We ran RPBE//rev-vdW-DF2 on the elementary step Mo(acac)2* → Mo(CH3C(O)CHC(CH2)O)(acac)* + H* over Mo(111) (acac: acetylacetonate) and found that its forward barrier E_a,fwd, referenced to the adsorbed reactant is 0.52 eV.
We ran HSE06 on r2SCAN geometries on Mg_Ga at the As core of the vacancy-type Frank partial in gallium arsenide (GaAs) in F-43m, cubic (b = 1/3⟨111⟩, line direction ⟨110⟩, stacking fault on (111), lowest-energy core structure found, one defect per 16.0 Å of dislocation line) (remark: not checked against measurements) and found that its equilibrium charge state q at the dislocation core for E_F = E_VBM + E_g/2 is -1 e and its most stable charge state in the bulk with the Fermi level at mid-gap is -1 e.
We ran DFT-r2SCAN on Zn migration by the vacancy mechanism in MoP in P-6m2 (on P's site, paired with a vacancy of P) (remark: not checked against measurements; activation energies built on it missed their lab check) and found that its migration barrier within the (001) plane is 1.95 eV, its upper bound on the migration barrier for three-dimensional diffusion is 4.50 eV and its highest saddle-point energy for solute jumps, relative to the most stable solute–vacancy pair is 1.31 eV.
We ran ωB97M-V//r2SCAN+rVV10 on CHF3 adsorbed on bare wurtzite ZnO(10-10) (coverage 0.75 per nm², intact) (remark: not checked against measurements) and found that its adsorption energy, defined as E(adsorbate/surface) − E(surface) − E(free adsorbate) is -0.60 eV.
When the reaction Co(tmeda)Cl2* → Co(CH3N(CH2)CH2CH2N(CH3)CH3)Cl2* + H* on Si-terminated CoSi2(111) precovered with 6.1 Co per nm² (1.49 nm² cell, tmeda: tetramethylethylenediamine) is calculated with rev-vdW-DF2 (remark: this method missed its lab check on clean surfaces' barriers; the barrier may be too high, as the path starts above the reactants' lowest state), the transition-state energy relative to the gas-phase reactant is -1.73 eV.
We ran B2GP-PLYP-D3(BJ)//ωB97X-D3(BJ) on gaseous WHEt5 (name: pentaethylhydridotungsten) (remark: not checked against measurements; an electronic state is unsure) and found that its vertical ionization potential is 8.49 eV.
We ran DFT-HSE06 on P(N) in wurtzite aluminum nitride in P63mc, hexagonal (spin-polarized, total moment 0 μB at charge state +4 and 1 μB at charge state +3) (remark: it has rearranged away from the named sites; the same atoms are lower as another defect; an unsure charge correction) and found that its E(4+/3+) - E_VBM is 0.09 eV and its E_CBM - E(4+/3+) is 5.50 eV.
When the reaction Rh(acac)(cod)* → Rh(acac)* + cod* on Rh(211) precovered with 11.2 B per nm² (1.78 nm² cell, acac: acetylacetonate, cod: 1,5-cyclooctadiene) is calculated with harmonic transition-state theory on RPBE//rev-vdW-DF2 (remark: the surface itself rearranges; the barrier may be far too high, as the path may not begin at the reactant's lowest pose; DFT didn't follow the whole path; may be too fast, as any rise to the separated fragments isn't counted; the reactant is unbound in this method, so this means little), the log10(k_f/s⁻¹) at 200 °C is 2.1, the log10(k_f/s⁻¹) at 300 °C is 4.0 and the log10(k_f/s⁻¹) at 400 °C is 5.4.
When interstitial Mn in BiSbTe3 in P2/m (an ordered alloy) is calculated with DFT-HSE06 (remark: this charge state isn't settled), the nearest-neighbour distance d_NN of Mn (neighbour: Te), charge +2 is 2.89 angstrom.
When an O atom (neighbours Ga at 1.88 Å (which has 4 O), Zn at 1.93 Å (4 O), Zn at 2.09 Å (4 O), Zn at 2.10 Å (4 O); 1.54 Å from the defect) at an O vacancy (charge +2; the missing O was bonded to 1 Ga and 3 Zn; nearest metals Zn at 1.8 Å, Zn at 2.1 Å, Zn at 2.3 Å, Ga at 2.5 Å and Zn at 3.2 Å) in gallium zinc oxide (amorphous, 1 Ga per 5 Zn) is calculated with r2SCAN ΔSCF (remark: not checked against measurements; a learned potential made the glass; without the cell's charged background, about 0.2 eV higher per unit of positive charge), the O 1s chemical shift in binding energy, referenced to the average of all O sites in the defect-free film is 0.62 eV.
When Co(Hf) in ordered Hf0.5Zr0.5O2 in Pc, monoclinic (polar orthorhombic phase, Hf and Zr in alternate (001) planes, charge +1, spin 1, about C1 symmetry, nucleus: Zr with 7 O at 2.08 to 2.29 Å, 3.63 Å from the atom with the most spin) is calculated with DD-PBE0 on HSE06 geometries (remark: hardly checked against measurements for such a metal; a lower, rearranged state exists; the ground state is unsure; the isotropic part lacks core polarization), the axial hyperfine parameter b of ⁹¹Zr (defined by A∥ = a + 2b) is -0.67 MHz.
When magnesium aluminate (MgAl2O4) in Fd-3m, cubic (spinel-structured) is calculated with RPBE, the unit-cell parameter a is 8.226 angstrom. Experiment gives it a = 8.068 Å (polycrystal, powder X-ray diffraction).
We ran r2SCAN on HSE06 geometries on Mg(Si) in 3C-silicon carbide (3C polytype, charge 0, spin 1, about C3v symmetry, nucleus: C with 4 Si at 1.88 to 1.89 Å, 2.92 Å from the atom with the most spin, mean of 6 alike) and found that its net unpaired spin inside the atomic Voronoi polyhedron is 0.050 electrons.
We ran rev-vdW-DF2 on the band of the Hf-O stretch of O bonded to Hf and Mo (mixed with the Mo-O stretch of OH bonded to Hf and Mo; Hf-O stretch of OH bonded to Hf and Mo; the higher in wavenumber of 2 such; one mode per cell) at the reacting site after the step O-H* + MoO2Cl2 → O-MoO2Cl* + HCl on amorphous HfO2 with a surface OH density of 6.7 nm⁻² (A_cell = 1.2 nm²) (remark: one small patch, and a learned potential made the glass; the product may have lower forms) and found that its avg. bond length (stretching bonds) is 2.157 angstrom.
We ran harmonic transition-state theory on optB88-vdW//rev-vdW-DF2 on the formation of CO2* and adsorbed atomic carbon from CC(O)O* on ruthenium (10-15) precovered with O at an areal density of 14.8 at./nm² (lateral cell area: 1.35 nm²) (remark: the same calculation in rev-vdW-DF2 missed its lab check on clean surfaces' barriers; the surface itself rearranges; the layer rearranges into a higher form than its reference, and a lower one may exist; the search may have missed a lower arrangement of the layer) and found that its log10 of the site-normalized backward rate constant in s⁻¹ at unit coverages, 300 °C is -7.0.
When V_Si near the interface of SiO2 on the 4H polytype of SiC, (1-100) face (distance to interface 1: 5.5 Å, within 4H-SiC, site coordination: 4 C) is calculated with DFT-r2SCAN (remark: one site in one model; shallow levels aren't counted; the defect moves or rebonds away from this site), the favored charge state with the Fermi energy at the 4H-SiC VBM is 2 e and the q at E_F = E_CBM (4H-SiC) is -3 e.
We ran harmonic transition-state theory on r2SCAN+rVV10//rev-vdW-DF2 on the reaction Ir(EtCp)(cod)* → Ir(EtCp)* + cod* on Ir(111) precovered with 5.6 CO per nm² (1.61 nm² cell, cod: 1,5-cyclooctadiene) (remark: the same calculation in rev-vdW-DF2 missed its lab check on clean surfaces' barriers; the barrier may be too high, as the path starts above the reactants' lowest state; DFT didn't follow the whole path; may be too fast, as any rise to the separated fragments isn't counted) and found that its log10(k_f/s⁻¹) at 200 °C is -8.1, its log10(k_f/s⁻¹) at 300 °C is -4.4, its log10(k_f/s⁻¹) at 400 °C is -1.9 and its log₁₀ of the reaction probability per gas-surface collision at 300 °C, without blocking by the layer is -7.7.
We ran binary-encounter-Bethe (BEB) theory on Hartree-Fock orbitals with an ωB97M-V threshold on gaseous B(OH)2 (name: dihydroxoboron) (remark: this method missed its lab check) and found that its total electron ionization (EI) cross-section maximum is 5.18 Å².
We ran HISS on Cu(Al) in rhombohedral lanthanum aluminate (spin-polarized, total moment 1 μB at charge state -1 and 0 μB at charge state -2) (remark: such values missed their lab check) and found that its vertical photoionization energy for electron emission from charge state -2 is 2.53 eV and its vertical optical emission energy, defect to valence band, charge -2 before capture is 3.63 eV.
We ran rev-vdW-DF2//r2SCAN+rVV10 on the ligand transfer F* + ZrCl4 → Cl* + ZrFCl3, which hands Cl to a top Li atom (originally bonded to 5 F) on LiF(100) (1.18 nm² cell) (remark: not checked against measurements) and found that its adsorption energy of the unreacted molecule (negative = exothermic) is -0.76 eV and its reaction energy ΔE = E(separated products) − E(separated reactants) is 0.16 eV.
When Mg_Ga point defect close to the interface of amorphous HfO2 on amorphous InGa3Zn2O8 (d = 0.5 Å from interface 2 into a-InGa3Zn2O8, local coordination 4 × O) is calculated with DFT-HSE06 (remark: one site in one model; a metastable level; involves a charge at which the stack's own anions bond to each other; this method missed its lab check; includes rebonding), the 1D configuration coordinate offset ΔQ, charge states +1/0 is 14.3 amu^½ Å.
We ran DFT-HSE06 on In on Ga's site next to S on O's site in beta-Ga2O3 in C2/m (charge +1, spin 1/2, on the O site with 3 Ga at a mean 1.91 Å and the Ga site with 6 O at a mean 2.00 Å, about C1 symmetry, nucleus: In with 5 O at 2.06 to 2.18 Å and 1 S at 2.53 Å, part of the defect, 2.53 Å from the atom with the most spin) (remark: this charge is never the stable one) and found that its quadrupolar coupling constant C_Q of ¹¹⁵In is 115 MHz, its η_Q is 0.45, its net unpaired spin inside the atomic Voronoi polyhedron is 0.040 electrons, its s-orbital spin population in the atom's PAW sphere is 0.003 electrons, its p contribution to the site's PAW-sphere spin magnetisation is 0.013 electrons and its d-orbital spin population in the atom's PAW sphere is 0.014 electrons.
We ran one-shot HSE06 on r2SCAN+rVV10 orbitals and geometries on a free-standing (110) film of 6 cation layers cut from rutile (P42/mnm) SnO2 (2×1 cell, bare, doped with 2 Ga for Sn and 1 O vacancy per 43 Å² cell, dopants in the outermost cation layer) (remark: not checked against measurements) and found that its solution energy (taking up β-Ga2O3 and giving off rutile SnO2) is 0.237 eV per Ga.
We ran r2SCAN+rVV10 on one Se atom on free-standing monolayer h-BN with a four-atom hole (one N and its three neighbours) whose 6 rim atoms each carry one H (where it lands) and found that its frozen-sheet ν̃_harm of the highest guest mode is 208 cm^-1 and its 2nd highest harmonic wavenumber of the guest with the sheet frozen is 112 cm^-1.
When lithium and aluminum co-doped ZnO, hexagonal BN-like polymorph with planarity enforced, 25% and 25% of cation sites respectively (zero stress, one Zn24Li12Al12O48 special quasirandom structure (SQS)) is calculated with DFT-PBEsol (remark: not checked against measurements), the ΔE relative to wurtzite is 54.5 meV per formula unit.
When the recoil ejection of N from the surface of TiN(111), with a full layer of O in the places of the next N (N bonded to 6 Ti atoms of the slab and 2.18 Å lower than the highest atom, initial velocity along the outward normal, 0.93 nm² supercell, T = 0 K) is calculated with r2SCAN molecular dynamics (remark: not checked against measurements; it probably has to squeeze past another atom), the E_th for recoil ejection is 17.8 eV and the E_th(recoil)/E_removal(frozen atoms) is 2.19.
When a suspended (001)-oriented film, 0.57 nm in thickness, of tantalum phosphide (TaP) in I41md, tetragonal (asymmetric slab of 4 atomic layers, ordered H adlayer (9 atoms/nm²) on the Ta-terminated top surface) is calculated with PBEsol on rescaled r2SCAN geometries (remark: the relaxation wasn't fully converged; functionals differ widely on its moments), the electronic density of states D(E_F) per atom of the conducting material is 0.852 states/(eV atom).
We ran rev-vdW-DF2 on SiCH3 adsorbed on Co/Si-terminated CoSi(100) precovered with 6.8 N per nm² (1.17 nm² cell) (remark: this method missed its lab check on clean surfaces; the surface itself rearranges; the layer rearranges into a lower form than its reference; may include a further rebuilding of the surface) and found that its formation energy taking CH4(g), SiH4(g) and H2(g) as reference states is -0.47 eV and its change in adsorption energy relative to the clean surface (positive = weaker binding) is -0.13 eV.
When a W atom (in F3W; bonded to 3 F, and to 3 N of the surface) of the adsorbed product of the step WF5* → WF4* + F* (earlier: WF6 dissociates at its bond to F) on bare (0001) face of beta-Si3N4 (adsorbate coverage of 0.67 per nm²) is calculated with r2SCAN+rVV10 (remark: the surface is metastable, as it has a lower form; the product may have lower forms), the minimum W–F bond length is 1.87 angstrom, the d_max(W–F) is 2.47 angstrom, the shortest adsorbate–surface W–N distance is 1.93 angstrom, the distance from W to the farthest surface N atom bonded to it is 2.00 angstrom and the height above the topmost non-hydrogen atom of the adsorbate-free surface is 0.6 angstrom.
We ran HSE06 on r2SCAN geometries on an O atom (bonded to 2 In and 2 Zn; 2.89 Å from the defect) at an O vacancy holding one H (charge +1; as H on metal; the missing O was bonded to 1 In and 3 Zn; nearest metals Zn at 1.7 Å, Zn at 2.2 Å, In at 2.2 Å, Zn at 2.5 Å and Zn at 3.2 Å) in indium zinc oxide (amorphous, 1 In per 3 Zn) (remark: such values missed their lab check; a learned potential made the glass) and found that its C_Q(¹⁷O) is -3.06 MHz.
When the reaction Si2H6* → 2 SiH3* on Si-terminated tetragonal MoSi2(112) precovered with 4.0 N(CH3)2 per nm² (lateral cell area: 1.24 nm²) is calculated with harmonic transition-state theory on RPBE//rev-vdW-DF2 (remark: an adsorbed state may be short-lived; the barrier may be too high, as the path starts above the reactants' lowest state), the log10 of the site-normalized backward rate constant in s⁻¹ at unit coverages, 300 °C is -3.4.
We ran HSE06-D3(BJ)//r2SCAN+rVV10 on the reaction ZrCl4 → ZrCl3* + Cl* (dissociative adsorption) on bare siloxane-terminated α-quartz SiO2(0001) (lateral cell size 1.44 nm²) (remark: not checked against measurements) and found that its energy of adsorption of the unreacted species (exothermic taken as negative) is -0.57 eV and its reaction energy from the separated reactants to the product, at the best site found is 2.81 eV.